CrB-type ScSi; r2SCAN; mean linear CTE at 300 K 9.3 10⁻⁶/K; average linear thermal expansion coefficient between 300 and 1000 K 10.3 10⁻⁶/K; full-QHA average linear expansion coefficient α at 300 K 9.7 10⁻⁶/K; electronic thermal expansion coefficient αel 0.1 10⁻⁶/K; Gruneisen constant at 300 K 1.44; isochoric temperature derivative of pressure at 300 K 2.9 MPa/K [observed: linear thermal expansion coefficient 9.4 10⁻⁶/K (293 to 853 K)]
orthorhombic Ti3Sn; r2SCAN; mean linear CTE at 300 K 10.0 10⁻⁶/K; full-QHA average linear expansion coefficient α at 300 K 10.5 10⁻⁶/K; electronic thermal expansion coefficient αel 0.1 10⁻⁶/K; Gruneisen constant at 300 K 1.48; isochoric temperature derivative of pressure at 300 K 3.2 MPa/K; volumetric expansion from zero-point vibrations relative to the static lattice 0.42 % of volume
anti-bixbyite Mg3N2; r2SCAN; mean linear CTE at 300 K 8.7 10⁻⁶/K; average linear thermal expansion coefficient between 300 and 1000 K 10.8 10⁻⁶/K; full-QHA average linear expansion coefficient α at 300 K 9.0 10⁻⁶/K; Gruneisen constant at 300 K 1.21; isochoric temperature derivative of pressure at 300 K 3.0 MPa/K; volumetric expansion from zero-point vibrations relative to the static lattice 1.03 % of volume [observed: Mg3N2 (Ia-3): linear thermal expansion coefficient 11.4 10⁻⁶/K (film, 100 nm, 300 to 900 K, X-ray diffraction)]
SrCo6O11 [P63/mmc]; r2SCAN+U; mean linear CTE at 300 K 7.7 10⁻⁶/K; average linear thermal expansion coefficient between 300 and 1000 K 9.6 10⁻⁶/K; full-QHA average linear expansion coefficient α at 300 K 8.0 10⁻⁶/K; Gruneisen constant at 300 K 1.41; isochoric temperature derivative of pressure at 300 K 4.3 MPa/K; volumetric expansion from zero-point vibrations relative to the static lattice 0.91 % of volume
hexagonal La2O2S [P-3m1]; r2SCAN; mean linear CTE at 300 K 9.4 10⁻⁶/K; average linear thermal expansion coefficient between 300 and 1000 K 10.1 10⁻⁶/K; full-QHA average linear expansion coefficient α at 300 K 9.8 10⁻⁶/K; Gruneisen constant at 300 K 1.57; isochoric temperature derivative of pressure at 300 K 2.9 MPa/K; volumetric expansion from zero-point vibrations relative to the static lattice 0.50 % of volume [observed: linear thermal expansion coefficient 6 10⁻⁶/K (hexagonal, single crystal, along c)]
In7AlSb8 [F-43m]; r2SCAN+rVV10; mean linear CTE at 300 K 5.2 10⁻⁶/K; average linear thermal expansion coefficient between 300 and 1000 K 5.5 10⁻⁶/K; full-QHA average linear expansion coefficient α at 300 K 5.3 10⁻⁶/K; Gruneisen constant at 300 K 0.62; isochoric temperature derivative of pressure at 300 K 0.72 MPa/K; volumetric expansion from zero-point vibrations relative to the static lattice 0.27 % of volume
Zn2Ge3O8 [P4332]; r2SCAN; mean linear CTE at 300 K 5.3 10⁻⁶/K; average linear thermal expansion coefficient between 300 and 1000 K 6.9 10⁻⁶/K; full-QHA average linear expansion coefficient α at 300 K 5.4 10⁻⁶/K; Gruneisen constant at 300 K 0.91; isochoric temperature derivative of pressure at 300 K 2.5 MPa/K; volumetric expansion from zero-point vibrations relative to the static lattice 0.75 % of volume
η-AuSn4 [Ccce]; r2SCAN; mean linear CTE at 300 K 19.9 10⁻⁶/K; full-QHA average linear expansion coefficient α at 300 K 24.0 10⁻⁶/K; electronic thermal expansion coefficient αel 0.2 10⁻⁶/K; Gruneisen constant at 300 K 2.21; isochoric temperature derivative of pressure at 300 K 3.6 MPa/K; volumetric expansion from zero-point vibrations relative to the static lattice 0.37 % of volume [observed: linear thermal expansion coefficient 19.7 10⁻⁶/K (298 K, Bond X-ray diffractometry)]
211 MAX phase V2AlC; r2SCAN; mean linear CTE at 300 K 7.0 10⁻⁶/K; average linear thermal expansion coefficient between 300 and 1000 K 8.4 10⁻⁶/K; full-QHA average linear expansion coefficient α at 300 K 7.2 10⁻⁶/K; electronic thermal expansion coefficient αel 0.2 10⁻⁶/K; Gruneisen constant at 300 K 1.40; isochoric temperature derivative of pressure at 300 K 3.8 MPa/K [observed: linear thermal expansion coefficient 9.4 10⁻⁶/K (polycrystal, 298 to 1473 K, dilatometry)]
AgCu2SbS4 [I-42m]; r2SCAN; mean linear CTE at 300 K 10.6 10⁻⁶/K; average linear thermal expansion coefficient between 300 and 1000 K 11.6 10⁻⁶/K; full-QHA average linear expansion coefficient α at 300 K 11.3 10⁻⁶/K; electronic thermal expansion coefficient αel 0.1 10⁻⁶/K; Gruneisen constant at 300 K 1.17; isochoric temperature derivative of pressure at 300 K 2.2 MPa/K
TiGeSi [C2/c]; r2SCAN; mean linear CTE at 300 K 11.2 10⁻⁶/K; average linear thermal expansion coefficient between 300 and 1000 K 12.1 10⁻⁶/K; full-QHA average linear expansion coefficient α at 300 K 11.8 10⁻⁶/K; electronic thermal expansion coefficient αel 0.1 10⁻⁶/K; Gruneisen constant at 300 K 1.72; isochoric temperature derivative of pressure at 300 K 4.3 MPa/K
Ga4Sb3As [P-43m]; r2SCAN+rVV10; mean linear CTE at 300 K 6.8 10⁻⁶/K; average linear thermal expansion coefficient between 300 and 1000 K 7.2 10⁻⁶/K; full-QHA average linear expansion coefficient α at 300 K 7.0 10⁻⁶/K; Gruneisen constant at 300 K 0.82; isochoric temperature derivative of pressure at 300 K 1.2 MPa/K; volumetric expansion from zero-point vibrations relative to the static lattice 0.34 % of volume
3R-WS2 [R3m]; r2SCAN+rVV10; mean linear CTE at 300 K 6.9 10⁻⁶/K; average linear thermal expansion coefficient between 300 and 1000 K 7.6 10⁻⁶/K; full-QHA average linear expansion coefficient α at 300 K 7.3 10⁻⁶/K; Gruneisen constant at 300 K 0.41; isochoric temperature derivative of pressure at 300 K 0.78 MPa/K; volumetric expansion from zero-point vibrations relative to the static lattice 0.37 % of volume
chalcopyrite ZnSnAs2; r2SCAN+rVV10; mean linear CTE at 300 K 6.5 10⁻⁶/K; average linear thermal expansion coefficient between 300 and 1000 K 6.9 10⁻⁶/K; full-QHA average linear expansion coefficient α at 300 K 6.7 10⁻⁶/K; Gruneisen constant at 300 K 0.80; isochoric temperature derivative of pressure at 300 K 1.2 MPa/K; volumetric expansion from zero-point vibrations relative to the static lattice 0.35 % of volume
Ca5Si3 [I4/mcm]; r2SCAN; mean linear CTE at 300 K 14.1 10⁻⁶/K; average linear thermal expansion coefficient between 300 and 1000 K 14.5 10⁻⁶/K; full-QHA average linear expansion coefficient α at 300 K 15.0 10⁻⁶/K; electronic thermal expansion coefficient αel -0.2 10⁻⁶/K; Gruneisen constant at 300 K 1.23; isochoric temperature derivative of pressure at 300 K 1.8 MPa/K
rhombohedral BiFeO3; r2SCAN+U; mean linear CTE at 300 K 9.0 10⁻⁶/K; average linear thermal expansion coefficient between 300 and 1000 K 9.9 10⁻⁶/K; full-QHA average linear expansion coefficient α at 300 K 9.9 10⁻⁶/K; Gruneisen constant at 300 K 1.03; isochoric temperature derivative of pressure at 300 K 2.8 MPa/K; volumetric expansion from zero-point vibrations relative to the static lattice 0.48 % of volume [observed: BiFeO3 (R3c): linear thermal expansion coefficient 19 10⁻⁶/K (out-of-plane, polycrystalline film under in-plane compressive stress from Si substrate, XRD lattice spacing)]
GaAlO3 [R32]; r2SCAN; mean linear CTE at 300 K 6.3 10⁻⁶/K; average linear thermal expansion coefficient between 300 and 1000 K 8.2 10⁻⁶/K; full-QHA average linear expansion coefficient α at 300 K 6.5 10⁻⁶/K; Gruneisen constant at 300 K 1.44; isochoric temperature derivative of pressure at 300 K 4.5 MPa/K; volumetric expansion from zero-point vibrations relative to the static lattice 0.86 % of volume
BaZrN2 [P4/nmm]; r2SCAN; mean linear CTE at 300 K 7.8 10⁻⁶/K; average linear thermal expansion coefficient between 300 and 1000 K 8.7 10⁻⁶/K; full-QHA average linear expansion coefficient α at 300 K 8.1 10⁻⁶/K; Gruneisen constant at 300 K 1.31; isochoric temperature derivative of pressure at 300 K 2.4 MPa/K; volumetric expansion from zero-point vibrations relative to the static lattice 0.47 % of volume
Sr3NiPtO6 [R-3c]; r2SCAN+U; mean linear CTE at 300 K 12.5 10⁻⁶/K; average linear thermal expansion coefficient between 300 and 1000 K 13.7 10⁻⁶/K; full-QHA average linear expansion coefficient α at 300 K 13.3 10⁻⁶/K; Gruneisen constant at 300 K 1.74; isochoric temperature derivative of pressure at 300 K 4.4 MPa/K; volumetric expansion from zero-point vibrations relative to the static lattice 0.75 % of volume
Be2SnGeAs4 [I-4]; r2SCAN; mean linear CTE at 300 K 6.4 10⁻⁶/K; average linear thermal expansion coefficient between 300 and 1000 K 7.5 10⁻⁶/K; full-QHA average linear expansion coefficient α at 300 K 6.5 10⁻⁶/K; Gruneisen constant at 300 K 0.79; isochoric temperature derivative of pressure at 300 K 1.3 MPa/K; volumetric expansion from zero-point vibrations relative to the static lattice 0.60 % of volume
Ga4As3N [P-43m]; r2SCAN; mean linear CTE at 300 K 7.2 10⁻⁶/K; average linear thermal expansion coefficient between 300 and 1000 K 8.1 10⁻⁶/K; full-QHA average linear expansion coefficient α at 300 K 7.5 10⁻⁶/K; Gruneisen constant at 300 K 0.98; isochoric temperature derivative of pressure at 300 K 1.9 MPa/K; volumetric expansion from zero-point vibrations relative to the static lattice 0.49 % of volume
YBiO3 [R3c]; r2SCAN; mean linear CTE at 300 K 2.1 10⁻⁶/K; average linear thermal expansion coefficient between 300 and 1000 K 1.6 10⁻⁶/K; full-QHA average linear expansion coefficient α at 300 K 2.2 10⁻⁶/K; Gruneisen constant at 300 K 0.14; isochoric temperature derivative of pressure at 300 K 0.30 MPa/K; volumetric expansion from zero-point vibrations relative to the static lattice -0.19 % of volume
orthorhombic MoGe2; r2SCAN; mean linear CTE at 300 K 7.8 10⁻⁶/K; average linear thermal expansion coefficient between 300 and 1000 K 8.3 10⁻⁶/K; full-QHA average linear expansion coefficient α at 300 K 8.1 10⁻⁶/K; Gruneisen constant at 300 K 1.62; isochoric temperature derivative of pressure at 300 K 3.9 MPa/K; volumetric expansion from zero-point vibrations relative to the static lattice 0.37 % of volume
marcasite-type RuSb2; r2SCAN; mean linear CTE at 300 K 7.2 10⁻⁶/K; average linear thermal expansion coefficient between 300 and 1000 K 7.6 10⁻⁶/K; full-QHA average linear expansion coefficient α at 300 K 7.5 10⁻⁶/K; Gruneisen constant at 300 K 1.45; isochoric temperature derivative of pressure at 300 K 2.6 MPa/K; volumetric expansion from zero-point vibrations relative to the static lattice 0.29 % of volume